crystal, symmetry, method, calculated minimum vertical gap between the valence and conduction bands [eV], experiment
wolframite-type NiMoO4, P2/c, r²SCAN+U, 2.55, "band gap 1.7 eV (polycrystal, 295 K, optical reflectance edge)"